First-principles data

| Formula | Space group | System | Functional | Remark | Result | lab value |
|---|---|---|---|---|---|---|
| NaCrSe2 | R-3m | - | r²SCAN | - | a-axis lattice constant 3.761 Å; unit-cell edge length c 20.30 Å | a = 3.729 Å (α-NaFeO2 type, hexagonal axes) |
| ordered CdS0.5Se0.5 | P-4m2 | S_Se (q = 0), 32 atoms per supercell | PBE0@PBE | - | computed largest energy gap near the Fermi level 2.303 eV; computed HOMO-LUMO energy gap ΔE_HL 2.303 eV | - |
| PbSnSi2Ge4 | I-4 | Si_i (q = 0), 32 atoms per supercell | PBE | - | largest host-atom relaxation distance 0.144 Å | - |
| (11-20)-oriented WSiC2 surface | P3m1 | slab thickness = 4.6 Å | PBE | - | workfunction 4.39 eV | - |
| fcc cobalt | - | C_Co, 1 of 27 replaced | PBE | - | a-axis lattice constant 3.521 Å; average distance from the dopant site to its 12 nearest neighbors 2.563 Å; relative change in mean atomic volume 0.481 % | - |
| ordered W0.75Mo0.25S1.5Se0.5 | Cm | free-standing 2D crystal, 1-layer slab | LDA | doubtful | IP 6.05 eV | - |
| Cu3Zr2Zn | P-3m1 | - | r²SCAN | - | electronic density of states near the Fermi level (within about 0.4 eV) 0.590 states/eV per atom | - |
| ordered Ga0.5Al1.5O3 | R3 | Ge_Al (site 2 of 3), 1 of 12 replaced | LDA | - | computed largest energy gap near the Fermi level 3.075 eV; computed HOMO-LUMO energy gap ΔE_HL 0.000 eV | Ga0.5Al1.5O3 (alloy, R-3c): band gap = 7.88 eV (film, XPS energy-loss onset) |
| rock-salt AgCl | Fm-3m | - | LDA | doubtful: it includes the strain energy of another functional's geometry | E_f -0.48 eV/atom | formation enthalpy = -127 kJ/mol, or -0.6581 eV/atom (298.15 K) |
| (110)-oriented CsCl-type AgLi surface | - | slab thickness = 4.4 Å | PBE | - | workfunction 3.39 eV | - |
| NbW | Cmme | - | PBE | - | atomic volume 17.0 A^3/atom | - |
| WCr2P3 | P-6m2 | (11-20) surface, 7.8 Å film | PBEsol | doubtful | workfunction 4.73 eV | - |
| (11-20)-oriented ordered Mg0.5Zn0.5O surface | P3m1 | slab thickness = 8.2 Å | HSE06@PBE | - | CBM depth below vacuum 3.44 eV | - |
| ordered Mg0.5Zn0.5SnO3 | R3 | - | PBE | - | computed largest energy gap near the Fermi level 2.054 eV; computed HOMO-LUMO energy gap ΔE_HL 2.054 eV | - |
| Na2HgO2 | I4/mmm | Cd substituting for Na, 1 in 10 | PBE | - | a-axis lattice constant 3.450 Å; unit-cell edge length c 13.70 Å; average distance from the dopant site to its 5 nearest neighbors 2.357 Å; relative change in mean atomic volume 0.394 % | - |
| (001)-oriented MoW2 surface | Fmmm | slab thickness = 20.0 Å | PBEsol | - | mean NN distance 2.689 Å; distance between the top and bottom atomic planes of the slab 17.64 Å; minimum nearest-neighbour distance 2.648 Å | - |